| compound | space group | functional | EPC constant λ | experiment |
|---|---|---|---|---|
| LiZr3P4 | Pm-3m | linear response in PBEsol | 0.42 | - |
| rhombohedral Ba₂Rh₃Cd | No. 166 | linear response in PBEsol | 0.50 | - |
| orthorhombic ScGe₂ | No. 63 | linear response in PBEsol | 0.43 | - |
| tetragonal Zr₂Al | No. 140 | linear response in r²SCAN | 0.54 | - |
| Ti2NbIn | Fm-3m | linear response in PBEsol | 0.40 | - |
| orthorhombic Li₄Sr₃Ge₂Sb₂ | No. 71 | linear response in PBEsol | 0.22 | - |
| tetragonal ThRhP | No. 109 | linear response in PBEsol | 0.82 | - |
| Sr2RhGe | P4/nmm | linear response in PBEsol | 0.15 | - |
| Zr2RhH2 | I4/mmm | linear response in PBEsol | 0.68 | - |
| CsCl-type LiPb | - | linear response in PBEsol | 0.81 | - |
| cubic Nb₆SnSb | No. 200 | linear response in r²SCAN | 1.37 | - |
| La3PbH | Pm-3m | linear response in PBEsol | 1.67 | - |
| cubic Ti₂TcPt | No. 225 | linear response in PBEsol | 0.55 | - |
| cubic Nb₃Sb | No. 223 | linear response in PBEsol | 0.33 | electron–phonon coupling constant = 0.3 (polycrystal, by McMillan's formula, McMillan equation) |
| orthorhombic Sr₂Rh₅B₄ | No. 69 | linear response in r²SCAN | 0.66 | - |
| orthorhombic YRhSn₂ | No. 63 | linear response in PBEsol | 0.48 | - |